{"formula": "TaMoN", "sg": "P4/nmm", "xc": "r2SCAN meta-GGA", "density of states within about 0.2 eV of the Fermi level [states/eV per atom]": 0.257, "shear modulus (Hill average) [GPa]": 178.9, "Young's modulus (Hill average) [GPa]": 452.8, "elastic constant C11 [GPa]": 593.1, "elastic constant C12 [GPa]": 218.8, "elastic constant C13 [GPa]": 188.8}
{"formula": "Ba2N", "sg": "P4/nmm", "xc": "WC", "density of states within about 0.2 eV of the Fermi level [states/eV per atom]": 0.571}
{"formula": "Cr2Se3", "sg": "R-3c", "xc": "r2SCAN+SOC", "density of states within about 0.2 eV of the Fermi level [states/eV per atom]": 0.067, "largest spin moment on one atom [μB]": 3.181, "largest orbital moment on one atom, in size [μB]": 0.004, "experimental value": "Cr2Se3 (R-3): ordered moment 2.6 μB (for Cr, 6.5 K, quoted from the magnetic structure study of Adachi et al.)"}
{"formula": "ZrHfS3Te", "sg": "P3m1", "case": "+0.5% biaxial strain in the (0001) plane", "xc": "DFT-LDA", "density of states within about 0.2 eV of the Fermi level [states/eV per atom]": 0.262, "energy relative to the unstrained cell [meV/atom]": 0.479, "mean in-plane stress, positive in tension [GPa]": 0.699}
{"formula": "MgScAgNi", "sg": "F-43m", "case": "on the lattice of MgScPdNi", "xc": "DFT (PBEsol)", "density of states within about 0.2 eV of the Fermi level [states/eV per atom]": 0.646, "mean Fermi velocity [10⁵ m/s]": 5.492, "largest spin moment on one atom [μB]": 0.000, "Drude plasma energy (mean over directions) [eV]": 5.890, "resistivity times mean free path, ρλ (mean over directions) [10⁻¹⁶ Ω m²]": 8.553}
{"formula": "CoFe7", "sg": "Fm-3m", "xc": "DFT (PBEsol)", "remark": "doubtful", "density of states within about 0.2 eV of the Fermi level [states/eV per atom]": 1.460, "spin polarisation near the Fermi level [%]": -6.16, "largest spin moment on one atom [μB]": 1.574}
{"formula": "PtIn6", "sg": "P4/mmm", "xc": "HSE06 hybrid DFT", "remark": "doubtful", "density of states within about 0.2 eV of the Fermi level [states/eV per atom]": 0.411}
{"formula": "Mg2Hg2S3Te", "sg": "Cmmm", "xc": "HSE06 hybrid DFT", "density of states within about 0.2 eV of the Fermi level [states/eV per atom]": 0.139, "shear modulus (Hill average) [GPa]": 30.78, "Young's modulus (Hill average) [GPa]": 80.59, "Poisson's ratio (Hill average)": 0.309, "longitudinal speed of sound in a polycrystal [km/s]": 4.146, "transverse speed of sound in a polycrystal [km/s]": 2.179}
{"formula": "cubic perovskite SrFeO3", "sg": "Pm-3m", "xc": "HSE06 hybrid DFT", "density of states within about 0.2 eV of the Fermi level [states/eV per atom]": 0.079, "spin polarisation near the Fermi level [%]": 100, "largest spin moment on one atom [μB]": 3.641, "experimental value": "ordered moment 2.96 μB (cubic perovskite, single crystal, for Fe, 2 K, single-crystal neutron diffraction)"}
{"formula": "CaLi2", "sg": "Fd-3m", "case": "on the lattice of CaAl2", "xc": "HSE12s", "density of states within about 0.2 eV of the Fermi level [states/eV per atom]": 0.685}
{"formula": "Ba2P", "sg": "Fm-3m", "xc": "TM", "density of states within about 0.2 eV of the Fermi level [states/eV per atom]": 0.744, "mean Fermi velocity [10⁵ m/s]": 3.501}
{"formula": "SrZn2MgGa", "sg": "I4mm", "xc": "HSEsol", "density of states within about 0.2 eV of the Fermi level [states/eV per atom]": 0.382}
{"formula": "CoCu2In2", "sg": "P3m1", "case": "at 16 GPa", "xc": "MVS", "density of states within about 0.2 eV of the Fermi level [states/eV per atom]": 0.632, "largest spin moment on one atom [μB]": 1.156}
{"formula": "ScHfZr3", "sg": "Cm", "xc": "HSE06 hybrid DFT", "density of states within about 0.2 eV of the Fermi level [states/eV per atom]": 1.146}
{"formula": "RuPtGa2", "sg": "Fm-3m", "xc": "TM", "density of states within about 0.2 eV of the Fermi level [states/eV per atom]": 0.390}
{"formula": "SrNiCuSi", "sg": "P-6m2", "xc": "SCAN", "density of states within about 0.2 eV of the Fermi level [states/eV per atom]": 0.440}
{"formula": "Pd2Ni3In3", "sg": "P-62m", "xc": "PBEsol+SOC", "density of states within about 0.2 eV of the Fermi level [states/eV per atom]": 0.509}
{"formula": "MoFe2Al", "sg": "Fm-3m", "xc": "MS2", "remark": "not the ground state", "density of states within about 0.2 eV of the Fermi level [states/eV per atom]": 0.868, "mean Fermi velocity [10⁵ m/s]": 1.772, "spin polarisation near the Fermi level [%]": 89.76, "largest spin moment on one atom [μB]": 0.548}
{"formula": "PdGe", "sg": "P213", "case": "on the lattice of NiGe", "xc": "MS-PBEl", "remark": "doubtful: the average over energy may be far from the value at the Fermi level itself, and can even change the other way", "density of states within about 0.2 eV of the Fermi level [states/eV per atom]": 0.247}
{"formula": "Nb2Pt3", "sg": "I4/mmm", "case": "on the lattice of Hf2Pt3", "xc": "SCAN+rVV10", "density of states within about 0.2 eV of the Fermi level [states/eV per atom]": 0.863}
{"formula": "VPtGa", "sg": "P-62m", "xc": "DFT-LDA", "density of states within about 0.2 eV of the Fermi level [states/eV per atom]": 1.118, "largest spin moment on one atom [μB]": 0.001, "spin polarisation near the Fermi level [%]": 23.00}
{"formula": "HfNi2Si2", "sg": "I4/mmm", "case": "at 10 GPa", "xc": "r2SCAN-L", "density of states within about 0.2 eV of the Fermi level [states/eV per atom]": 0.520}
{"formula": "RhNi4Al5", "sg": "P4/mmm", "xc": "DFT (PBEsol)", "density of states within about 0.2 eV of the Fermi level [states/eV per atom]": 0.386, "shear modulus (Hill average) [GPa]": 88.34, "Young's modulus (Hill average) [GPa]": 227.9, "elastic constant C11 [GPa]": 258.6, "elastic constant C12 [GPa]": 136.5, "elastic constant C13 [GPa]": 150.7}
{"formula": "BaIr", "sg": "P63/mmc", "xc": "TM", "density of states within about 0.2 eV of the Fermi level [states/eV per atom]": 0.467, "mean Fermi velocity [10⁵ m/s]": 6.525}
{"formula": "ScSbSe", "sg": "P4/nmm", "case": "+3% uniaxial strain along [001]", "xc": "DFT-LDA", "density of states within about 0.2 eV of the Fermi level [states/eV per atom]": 0.387, "energy relative to the unstrained cell [meV/atom]": 7.118, "uniaxial stress, positive in tension [GPa]": 3.197}
{"formula": "In3NAs2", "sg": "P3m1", "case": "-3% uniaxial strain along [0001]", "xc": "DFT (PBEsol)", "density of states within about 0.2 eV of the Fermi level [states/eV per atom]": 0.117, "energy relative to the unstrained cell [meV/atom]": 7.080, "uniaxial stress, positive in tension [GPa]": -3.085}
{"formula": "GaAlNAs", "sg": "P2221", "case": "+2% biaxial strain in the (010) plane, other dimensions held", "xc": "AM05", "remark": "doubtful: the average over energy may be far from the value at the Fermi level itself, and can even change the other way", "density of states within about 0.2 eV of the Fermi level [states/eV per atom]": 0.174}
{"formula": "BaAl2Ga2", "sg": "I4/mmm", "case": "on the lattice of BaAl2Sn2", "xc": "TM", "remark": "doubtful: the cell isn't fully relaxed", "density of states within about 0.2 eV of the Fermi level [states/eV per atom]": 0.432}
{"formula": "CoBiSe", "sg": "Pmn21", "case": "on the lattice of CoBiTe", "xc": "mBEEF", "density of states within about 0.2 eV of the Fermi level [states/eV per atom]": 0.281}
{"formula": "TaB2", "sg": "R-3m", "xc": "r2SCAN-L", "density of states within about 0.2 eV of the Fermi level [states/eV per atom]": 0.387, "mean Fermi velocity [10⁵ m/s]": 5.881}
{"formula": "W", "sg": "Cccm", "xc": "SOGGA", "density of states within about 0.2 eV of the Fermi level [states/eV per atom]": 0.962}
{"formula": "SnGe", "sg": "Pmma", "case": "at 4 GPa", "xc": "r2SCAN meta-GGA", "density of states within about 0.2 eV of the Fermi level [states/eV per atom]": 0.046}